Computed values

DFT-LDA predicts that InGaNAs (space group P3m1) has a V/N of 18.3 A^3/atom. r²SCAN gives ordered AlP0.5Sb0.5 (space group R3m) (at 8 GPa) a V/N of 22.5 A^3/atom. GFN1-xTB (tight binding) predicts that ordered Ge0.8125Si0.1875 (space group Cm) (-0.5% uniaxial strain along [010]) has a calculated band gap Eg of 0.20 eV. GFN1-xTB (tight binding) predicts that wurtzite SiGe (space group P63mc) (+2.4% biaxial strain in the (11-20) plane, other dimensions held) has a strain energy per atom of 13.84 meV per atom and an avg. in-plane stress (+ = tension) of 3.702 GPa. PW91 predicts that TaInO2 (space group P-6m2) has an enthalpy of formation of -1.92 eV/atom. PET-MAD-S 1.6 (machine-learned potential) gives ordered Ga0.75Al0.25P (space group P3m1) a V/N of 20.3 A^3/atom. GGA-PBE predicts that AgInCuSn (space group Pm) (at 1.5 GPa) has a near-Fermi-level density of states (DOS, window half-width ≈ 0.2 eV) of 0.341 states/eV per atom. GW (G₀W₀@LDA) predicts that B1 LiCl (+3% biaxial strain in the (111) plane, other dimensions held) has a calculated band gap Eg of 8.76 eV. As measured, unstrained LiCl (NaCl structure, Fm-3m) has a band gap of 9.4 eV. PET-OMAD-S (machine-learned potential) gives InGaAlP3 (space group P3m1) a V/N of 21.9 A^3/atom. SevenNet-0 (machine-learned potential) predicts that AgAl (space group P-6m2) (+1.6% uniaxial strain along [0001]) has a V/N of 17.0 A^3/atom. As measured, unstrained AgAl (R-3m) has a volume of 17.18 Å³/atom (diffraction). PET-OMAD-S (machine-learned potential) predicts that CaAgGe (space group P-62m) (remark: without LO-TO splitting) has a maximum zone-center phonon frequency (no LO-TO splitting) of 218 cm^-1. GGA-PBE predicts that GePbCSn (space group Pmm2) has a V/N of 24.1 A^3/atom. GGA-PBEsol gives HfSi2N4 (space group P21/m) a calculated minimum vertical band gap of 2.242 eV. vdW-DF2 predicts that RbKCd2F6 (space group Fm-3m) has a lowest optical-branch frequency at the BZ center (negative for an imaginary mode) of -96.12 cm^-1. GFN1-xTB (tight binding) predicts that ordered W0.5Mo0.5SSe (space group P-6m2) (-4.5% biaxial strain in the (0001) plane, other dimensions held) has a strain energy per atom of 49.83 meV per atom and an avg. in-plane stress (+ = tension) of -10.69 GPa. GGA-PBE gives CuInTe2 (space group C2/m) (-1% biaxial strain in the (100) plane) a V/N of 25.0 A^3/atom. Experiment gives unstrained CuInTe2 (I-42d) a volume of 29.33 Å³/atom (diffraction).